Simulation summary

PBE run on orthorhombic C2LaNi [Amm2, #38] finished: energy of formation = -0.32 eV/atom
PBEsol run on BaCdBiF [P4/nmm] (remark: doubtful: it includes the strain energy of another functional's geometry) finished: energy of formation = -1.72 eV/atom
rSCAN run on A15 NiV3 (remark: doubtful: it includes the strain energy of another functional's geometry) finished: energy of formation = -0.16 eV/atom
PBE run on orthorhombic MnPtTe2 [Pmma, #51] (remark: doubtful: it includes the strain energy of another functional's geometry) finished: energy of formation = -0.09 eV/atom
PBEsol run on PtRuNi2Si2Ge2 [P1], 2 + 2 superlattice finished: energy of formation = -0.48 eV/atom
PBE run on trigonal Al2As2GaN2Sb [P3m1, #156], SL with (m, n) = (2, 2) (remark: doubtful: it includes the strain energy of another functional's geometry) finished: energy of formation = -0.03 eV/atom
optB88-vdW run on hexagonal OSZr2 [P-6m2, #187] finished: energy of formation = -2.15 eV/atom
r²SCAN run on monoclinic Co2IrPtSi4 [Pm, #6], SL with (m, n) = (2, 2) (remark: doubtful: it includes the strain energy of another functional's geometry) finished: energy of formation = -0.58 eV/atom
LDA run on GaSbSe2Te, ultrathin sheet (remark: doubtful: it includes the strain energy of another functional's geometry) finished: energy of formation = -0.20 eV/atom
r²SCAN+rVV10 run on Pb2Sn2TeSSe2 [P4/mmm], 3 + 3 superlattice (remark: doubtful: it includes the strain energy of another functional's geometry) finished: energy of formation = -0.49 eV/atom
revPBE run on Ni2MnIn [Fm-3m] (remark: doubtful: it includes the strain energy of another functional's geometry) finished: energy of formation = -0.08 eV/atom; vs observed: formation enthalpy = -98 kJ/mol (give or take 0.021, by direct reaction calorimetry)
LDA run on TiMoSiGe [P3m1], 1 + 1 superlattice (remark: doubtful: it includes the strain energy of another functional's geometry) finished: energy of formation = -0.35 eV/atom
PBEsol run on CaIn2 [Fd-3m] finished: energy of formation = -0.40 eV/atom
SevenNet-0 (machine-learned potential) run on tetragonal BaO2 finished: energy of formation = -1.91 eV/atom; vs observed: formation enthalpy = -635.93 kJ/mol (298 K)
PBEsol run on monoclinic IMgPZn [Pc, #7], SL with (m, n) = (2, 2) finished: energy of formation = -0.49 eV/atom
PBEsol run on Sc2AlGaO6 [R3] (remark: doubtful: it includes the strain energy of another functional's geometry) finished: energy of formation = -3.11 eV/atom